Calculated properties

r²SCAN predicts that monoclinic ErFeZn<sub>2</sub> in C2/m has a volume of 17 Å³/atom.
a photovoltaic cell's simulation (drift-diffusion, with HSE06's gap and AMSET on r2SCAN's bands) predicts that monoclinic germanium arsenide in C2/m has a cell efficiency in sunlight of 8.1 %, a fill factor in sunlight of 63 %, a short-circuit current per watt in sunlight of 395 mA/W and an open-circuit voltage in sunlight of 0.33 V.
Experimentally, SiS2 (I-42d) has a volume of 21.34 Å³/atom (diffraction). r2SCAN+rVV10 predicts that tetragonal silicon disulfide in P4<sub>2</sub>/nmc has a volume of 21 Å³/atom.
r2SCAN+rVV10 gives monoclinic Br<sub>2</sub>Fe<sub>2</sub>S in P2<sub>1</sub>/m a formation energy of -0.6 eV/atom.
r²SCAN gives cubic Al<sub>3</sub>IrMo in P2<sub>1</sub>3 a magnetic moment of 0.0 μB/atom.
r²SCAN predicts that orthorhombic Co<sub>3</sub>Si in Cmcm has a shear modulus of 111 GPa and a Young's modulus of 286 GPa.
r²SCAN predicts that a (11-20)-oriented rhombohedral Co<sub>15</sub>Cr<sub>2</sub>Sm<sub>2</sub> surface in R-3m has a surface energy of 2.2 J/m2.
HSE gives monoclinic AgAs<sub>15</sub>O<sub>40</sub> in C2 a calculated band gap with spin-orbit coupling of 2.06 eV.
r2SCAN+rVV10 gives SnIrO4 in P2/m a largest atomic moment of 0.30 μB, a magnetisation of 0.00 T, a size of the spin polarisation at Fermi level of 0.00 % and a lead of parallel spins over the best other order of -11 meV per magnetic atom.
r2SCAN+U predicts that orthorhombic iron tetrafluoride in Fdd2 has a magnetic moment of 0.0 μB/atom.
r2SCAN+rVV10 predicts that tetragonal Sb<sub>2</sub>Zn in I4<sub>1</sub>/amd has a volume of 30 Å³/atom.
r²SCAN predicts that Hf2W4Co6Si in R-3m has a formation energy of -0.2 eV/atom.
r²SCAN gives a (11-2)-oriented rhombohedral vanadium monoxide surface in R-3m (remark: may be polar) a surface energy of 1.7 J/m2.
In experiments on FePO4 (P3121), the volume is 13.94 Å³/atom (diffraction). r2SCAN+U predicts that triclinic iron(III) phosphate in P-1 has a volume of 12 Å³/atom.
r²SCAN gives orthorhombic Ba<sub>3</sub>MoS<sub>6</sub> in Pbcn a formation energy of -1.6 eV/atom.
r²SCAN gives hexagonal BFe<sub>6</sub>Ge<sub>2</sub> in P-62m a density of 7.96 g/cm³, an energy above competing phases of 22 meV/atom, a cohesive energy of 4.76 eV/atom and a states at Fermi level of 0.51 per eV per atom.
HSE predicts that cubic K<sub>2</sub>O<sub>3</sub>Pb<sub>2</sub> in I2<sub>1</sub>3 has a calculated least direct gap of 2.36 eV.
r²SCAN gives triclinic BaGa<sub>5</sub>Si<sub>3</sub> in P-1 a calculated band gap of 0.0 eV.
HSE gives orthorhombic CdHf<sub>2</sub>O<sub>5</sub> in Cmcm a calculated band gap of 4.9 eV.
r²SCAN gives orthorhombic Cu<sub>2</sub>NiW in Pmmn a calculated band gap of 0.0 eV.
r2SCAN+U gives monoclinic Nb<sub>2</sub>O<sub>5</sub>V in P2<sub>1</sub> a magnetic moment of 0.0 μB/atom.
r²SCAN gives orthorhombic AlCuSe<sub>3</sub>Zn in C222<sub>1</sub> a shear modulus of 31 GPa and a Young's modulus of 81 GPa.
r2SCAN+rVV10 gives orthorhombic Au<sub>3</sub>P<sub>2</sub>Y in Cmcm a volume of 21 Å³/atom.
r²SCAN gives orthorhombic SiY<sub>2</sub> in Amm2 a volume of 26 Å³/atom.